DFT results

* chromium trihydride in R$\bar{3}$c, rhombohedral: r²SCAN largest atomic moment 2.18 μB, magnetisation 0.00 T, lead of parallel spins over the best other order -166 meV per magnetic atom
* Ti5O9 in P-1: r2SCAN+U largest atomic moment 0.61 μB, magnetisation 0.00 T, lead of parallel spins over the best other order -3 meV per magnetic atom
* Nb1 Sc1 Sn1 in I4/mmm, tetragonal: r²SCAN (remark: the magnetic order is undecided) largest atomic moment 0.10 μB, magnetisation 0.04 T, size of the spin polarisation at Fermi level 18 %, lead of parallel spins over the best other order 2 meV per magnetic atom
* Ca3 In1 O1 in Pm$\bar{3}$m, cubic: r²SCAN (remark: the magnetic order is undecided) largest atomic moment 0.11 μB, magnetisation 0.03 T, size of the spin polarisation at Fermi level 9 %
* Ba2CuO3 in P42/mmc: r2SCAN+U largest atomic moment 0.51 μB, magnetisation 0.00 T, lead of parallel spins over the best other order -148 meV per magnetic atom
* Ca1 Co1 N1 in P4$_2$/mmc, tetragonal: r²SCAN largest atomic moment 1.40 μB, magnetisation 0.00 T, lead of parallel spins over the best other order -241 meV per magnetic atom
* Gd2Mn2Ni5Cu3 in P2/m: r²SCAN largest atomic moment 7.16 μB, magnetisation 0.39 T, size of the spin polarisation at Fermi level 40 %, lead of parallel spins over the best other order -80 meV per magnetic atom
* F12 Fe2 K1 Li2 Rb3 in Pn$\bar{3}$m, cubic: r²SCAN (remark: the magnetic order is undecided) largest atomic moment 4.03 μB, magnetisation 0.00 T, lead of parallel spins over the best other order -2 meV per magnetic atom
* Bi1 La2 in I4/mmm, tetragonal: r2SCAN+rVV10 (remark: the magnetic order is undecided) largest atomic moment 0.25 μB, magnetisation 0.11 T, size of the spin polarisation at Fermi level 16 %, lead of parallel spins over the best other order 4 meV per magnetic atom
* Mg2Al3CrS8 in R-3m: r²SCAN (remark: the magnetic order is undecided) largest atomic moment 2.77 μB, magnetisation 0.13 T, lead of parallel spins over the best other order -5 meV per magnetic atom
* Ga1 Mn1 S4 Sc1 in Pnma, orthorhombic: r²SCAN largest atomic moment 4.36 μB, magnetisation 0.00 T, lead of parallel spins over the best other order -37 meV per magnetic atom
* Cd1 Mn2 Ni1 O6 in R3, rhombohedral: r2SCANh largest atomic moment 2.59 μB, magnetisation 0.00 T, lead of parallel spins over the best other order -39 meV per magnetic atom
* Cs4Pd in Cmcm: r2SCAN+rVV10 (remark: the magnetic order is undecided) largest atomic moment 0.02 μB, magnetisation 0.01 T, size of the spin polarisation at Fermi level 0.00 %
* half-Heusler MnIrSb in F$\bar{4}$3m, cubic: r²SCAN (remark: the magnetic order is undecided) largest atomic moment 3.80 μB, magnetisation 0.70 T, size of the spin polarisation at Fermi level 17 %, lead of parallel spins over the best other order 1 meV per magnetic atom; vs experiment: saturation moment per atom 1.27 μB (C1_b half-Heusler)
* GdFeO3-type YTiO$_3$: r2SCAN+U largest atomic moment 0.68 μB, magnetisation 0.20 T, lead of parallel spins over the best other order 5 meV per magnetic atom; vs experiment: ordered moment 0.77 μB (powder, for Ti, low temperature, neutron diffraction), saturation moment per atom 0.16 μB (orthorhombic GdFeO3-type perovskite, single crystal, magnetometry)
* Cu2 O8 Pd3 in P$\bar{1}$, triclinic: r2SCAN+U largest atomic moment 0.67 μB, magnetisation 0.00 T, lead of parallel spins over the best other order -58 meV per magnetic atom
* Sr4Ta3VO12 in I41/a: r²SCAN (remark: the magnetic order is undecided) largest atomic moment 1.90 μB, magnetisation 0.00 T
* R-phase bismuth ferrite: r2SCAN+U largest atomic moment 3.89 μB, magnetisation 0.00 T, lead of parallel spins over the best other order -210 meV per magnetic atom; vs experiment: ordered moment 4.11 μB (rhombohedrally distorted perovskite, single crystal, for Fe); BiFeO3 (R3c): saturation magnetisation 0.0013 T (298 K, approximate, epitaxial film of an antiferromagnet)
* Ag4 Co2 Mn1 Ni1 O8 in P312, trigonal: r2SCAN+U (remark: the magnetic order is undecided) largest atomic moment 2.71 μB, magnetisation 0.02 T, lead of parallel spins over the best other order -8 meV per magnetic atom
* C4 Mo1 V3 in P6$_3$/mmc, hexagonal: r²SCAN (remark: the magnetic order is undecided) largest atomic moment 0.19 μB, magnetisation 0.06 T, size of the spin polarisation at Fermi level 42 %, lead of parallel spins over the best other order 1 meV per magnetic atom
* La2 O5 V1 in Pnma, orthorhombic: r2SCAN+U (remark: the magnetic order is undecided) largest atomic moment 0.74 μB, magnetisation 0.00 T, lead of parallel spins over the best other order 0.0 meV per magnetic atom
* C6 Fe1 Mg5 O18 in P$\bar{3}$, trigonal: r²SCAN largest atomic moment 3.46 μB, magnetisation 0.00 T, lead of parallel spins over the best other order -1 meV per magnetic atom
* Au1 Mn1 O5 Tl1 in Pbam, orthorhombic: r2SCAN+U largest atomic moment 2.51 μB, magnetisation 0.00 T, lead of parallel spins over the best other order -23 meV per magnetic atom
* Co1 Ti4 V3 in Im$\bar{3}$m, cubic: r²SCAN largest atomic moment 1.99 μB, magnetisation 0.00 T, size of the spin polarisation at Fermi level 0.00 %